Computed values

In the lab, the (10-10) surface of GaN (P63mc) shows an electron affinity of 4.06 eV ((10-10) face, scanning tunnelling spectroscopy in vacuum). Within DFT (LDA), the (10-10) surface plane of GaN (11.0 Å thick film) is found to have a conduction band minimum below the vacuum level of 4.4 eV.
A neutral O vacancy in LiNbO2 (P63/mmc) (32-atom cell) was studied in HSE06@PBE, where its calculated largest energy gap near the Fermi level equals 1.800 eV and its calculated E_gap (HOMO-LUMO) equals 1.800 eV.
Experiment gives ZnIn2Se4 (I-4) a = 5.711, c = 11.42 Å (defect chalcopyrite, 298 K) and a density of 5.44 g/cm³ (defect chalcopyrite). ZnIn2Se4 (I-4) was studied in DFT-PBE, where its lattice parameter a equals 5.809 Å, its c lattice constant equals 11.77 Å, its mass density equals 5.107 g cm⁻³, its mean nearest-neighbor separation equals 2.541 Å and its average nearest-neighbor distance around In (CN = 4) equals 2.638 Å.
WMo3SeTe7 (Pm) was studied in PET-OMat-S (machine-learned potential) (remark: doubtful: it includes the strain energy of another functional's geometry), where its ΔHf equals -0.2 eV/atom.
Within r²SCAN+rVV10, a neutral Pb vacancy (V_Pb) in SnPbGe2Se4 (Pm) (32-atom simulation cell, with respect to the elemental phases) (remark: doubtful: it includes the strain energy of another functional's geometry) is found to have a formation energy of 3.2 eV.
Experiment gives GeTe (R3m) an electron affinity of 4.2 eV (2e+20 carriers per cm³, from Al-Al2O3-GeTe junction, tunnelling). Within DFT (LDA), the (11-20) surface of alpha-GeTe (R3m) (12.5 Å film) is found to have a conduction band minimum below the vacuum level of 4.1 eV.
A 2D sheet of W2S3Se (P2_1/m) (2L) was studied in optB86b-vdW, where its ionisation energy equals 5.6 eV.
A neutral Te vacancy in Y2O2Te (I4/mmm) (25-atom cell) was studied in DFT-r2SCAN, where its calculated largest energy gap near the Fermi level equals 2.045 eV and its calculated E_gap (HOMO-LUMO) equals 0.087 eV.
Experiment gives bulk GeO2 (rutile, P42/mnm) a band gap of 4.68 eV. Within HSE06@PBE, the (001) surface of rutile GeO2 (P42/mnm) (4.3 Å film) is found to have a calculated VBM–CBM gap of 2.3 eV.
Within DFT-r2SCAN, GaAlN2 (P3m1) is found to have a ΔHf of -1.1 eV/atom.
MoTeSe (C2/m) was studied in GLLB-SC (remark: doubtful), where its effective mass of electrons equals 0.61 m_0.
Within DFT-PBEsol, a neutral Se vacancy (V_Se) in a sheet of Sb2Se2Te (35-atom simulation cell, with respect to the elemental phases) is found to have a formation energy of 1.4 eV.
A (001)-oriented slab of ZrC (thickness ~9 Å, Hf replacing the outermost Zr atoms) was studied in DFT-PBEsol, where its vacuum work function equals 4.2 eV.
LiAg2 (P-3m1) was studied in DFT (LDA), where its average DOS within approximately ±0.4 eV of the Fermi level equals 0.278 states/eV per atom.
Within AM05, GeC (P-6m2) (remark: doubtful: it includes the strain energy of another functional's geometry) is found to have a ΔHf of 0.8 eV/atom.
Within DFT-PBEsol, ScBiAlGaO6 (R3) is found to have a volume of 11 Å^3/atom.
ZrSnGe2O8 (C222) was studied in DFT-PBEsol, where its mass density equals 5.416 g cm⁻³, its mean nearest-neighbor separation equals 1.928 Å, its lattice parameter a equals 5.449 Å, its lattice constant b equals 9.981 Å, its c lattice constant equals 5.448 Å and its average nearest-neighbor distance around Sn (CN = 6) equals 2.057 Å.
Within PET-MAD-S 1.6 (machine-learned potential), the (100) surface of Ag2GeS3 (Cmc21) (5.8 Å film) is found to have a surface formation energy of 0.2 J/m².
Within DFT-PBE, the (11-20) surface plane of CuZnSe2 (R3m) (3.9 Å thick film) is found to have an average DOS within approximately ±0.2 eV of the Fermi level of 0.871 states/eV per atom.
NaLi3H4 (Pm-3m) was studied in B3LYP, where its calculated VBM–CBM gap equals 5.3 eV.
A 2D sheet of HfSeS (Cm) (2L) was studied in DFT (LDA), where its conduction band minimum below the vacuum level equals 5.4 eV.
When the (110) surface of ZnS (F-43m) is measured, the ionisation energy is 7.5 eV ((110) face, photoemission). The (110) surface plane of sphalerite (ZnS) (13.3 Å thick film) was studied in HSE06@PBE, where its ionisation energy equals 6.9 eV.
Within DFT (LDA), a 2D sheet of GeBiSbTe4 (R3m) (2L) (remark: doubtful) is found to have an ionisation energy of 4.4 eV.
A B dopant on a Si site (B_Si) (site 1 of 3) in Ge5Si3 (R3m) (1-in-12 replacement) was studied in DFT-PBEsol, where its lattice parameter a equals 3.911 Å, its c lattice constant equals 38.46 Å, its average of the 4 shortest interatomic distances from the doping site equals 2.150 Å and its volumetric strain based on volume per atom equals -2.622 %.